First-principles data

crystal	symmetry	system	measured	functional	remark	result
Te2Se	P63mc	-	-	rSCAN	-	calculated smallest direct gap 0.678 eV
La3Y3Au4Zn2	I4/mmm	-	-	MACE-MPA-0 (machine-learned potential)	-	formation energy -0.6 eV/atom
MgHg2Zn3Te6	P3m1	-	-	PET-OMAD-S+D3(BJ) (machine-learned potential)	-	volume 30 Å³/atom
TiRu4	I4/m	-	-	DFT (PBEsol)	-	resistivity times mean free path, ρλ (in the basal plane) 7.100 10⁻¹⁶ Ω m²; resistivity times mean free path, ρλ (along c) 5.492 10⁻¹⁶ Ω m²; Poisson's ratio (Hill average) 0.309; longitudinal speed of sound in a polycrystal 6.352 km/s; transverse speed of sound in a polycrystal 3.340 km/s; elastic Debye temperature 463.6 K
Ba5SrZrO8	Immm	-	-	SOGGA	-	electron effective mass 0.65 m_e
CdI2-type NiO2	-	uniaxially strained by +0.8% along [1-100]	-	r²SCAN+D3(BJ)	doubtful: two programs disagree under rVV10	calculated band gap 1.3 eV
AuCu4Sn	F-43m	-	-	DFT (PBEsol)	-	resistivity at 300 K 12 μΩ cm
PbCdSe2	R-3m	-	-	GW (G₀W₀@r²SCAN)	-	calculated smallest direct gap 1.345 eV
roquesite (CuInS2)	-	-	-	DFT (PBEsol)	-	lowest optical phonon at the zone centre (negative if imaginary) 72.38 cm⁻¹
Ca2ZnNi2	Immm	(100) biaxial strain, ε = +0.8%	-	DFT (r2SCAN)	-	calculated band gap 0.0 eV
Sn4TiS4Se6	P3m1	(0001) biaxial strain, ε = +2.25%	-	r²SCAN+D3(BJ)	without LO-TO splitting	highest zone-center phonon 323 cm-1
pyrochlore Lu2Ti2O7	-	(001) biaxial strain, ε = +1%	-	DFT (r2SCAN)	-	volume 12 Å³/atom
NbOClBr2	C2	-	-	HSE06+D3(BJ)	-	formation energy -1.7 eV/atom
Ti4InC2Se	P-6m2	-	-	DFT (PBEsol)	-	formation energy -1.0 eV/atom
double perovskite Ba2MgWO6	-	-	volume 13.32 Å³/atom (diffraction)	PET-OMat-S (machine-learned potential)	-	volume 14 Å³/atom
CdIn2O4	P-42m	-	CdIn2O4 (spinel, Fd-3m): density 6.92 g/cm³ (powder)	hybrid DFT (HSE06)	-	density 5.495 g/cm³; mean distance to the nearest neighbour 2.076 Å; lattice constant a 4.868 Å; lattice constant c 5.178 Å; mean distance from the In site to its 4 nearest neighbours 2.057 Å
NaBaCaAgBr6	R3	-	-	DFT (PBEsol)	-	mean electronic relative permittivity 3.496; long-wavelength refractive index (mean over directions) 1.870; birefringence (extraordinary less ordinary index) -0.002
Mg2NaAlTe4	I-42m	-	-	DFT (PBEsol)	-	bulk modulus 31 GPa
RbZnP	P-6m2	-	-	hybrid DFT (HSE06)	-	calculated band gap 1.3 eV
ZnScAlSe3Te	P1	lattice fixed to that of ZnGaAlSe3Te	-	DFT (r2SCAN)	-	lowest optical phonon at the zone centre (negative if imaginary) 62.94 cm⁻¹; mean electronic relative permittivity 6.705; long-wavelength refractive index (mean over directions) 2.589
Ti8LiPtCu2	C2/m	-	-	DFT (PBEsol)	doubtful: it relaxed to a cell whose proportions differ from the given one's by over 8%	formation energy -0.2 eV/atom
Au2AgCuIn2	C2	-	-	DFT (PBEsol)	without LO-TO splitting	highest zone-center phonon 225 cm-1
Lu2SnSe	R-3m	-	-	DFT-LDA	-	formation energy -1.1 eV/atom
Sc2Ni2Te	P-6m2	-	-	LDA+U+SOC	-	density of states within about 0.2 eV of the Fermi level 1.268 states/eV per atom